Calculated properties

PET-OMAD-S+D3(BJ) (machine-learned potential) predicts that trigonal Mo2SSe3 (space group P3m1, No. 156) (+2% isotropic strain within the (0001) plane) has a mean atomic volume of 18.6 Å³/atom.
MACE-MPA-0 (machine-learned potential) gives tetragonal O8SnTi2Zr (space group P-4m2, No. 115) a mean atomic volume of 11.1 Å³/atom.
revPBE+D3(BJ) gives orthorhombic Ge2N2O (space group Cmc2_1, No. 36) (-3% isotropic strain within the (010) plane) a mean atomic volume of 13.0 Å³/atom. As measured, unstrained Ge2N2O (Cmc21) has a volume of 13.68 Å³/atom (diffraction).
PET-OMAD-S (machine-learned potential) predicts that wolframite-type ScNbO4 (space group P2/c) has a mean atomic volume of 11.5 Å³/atom.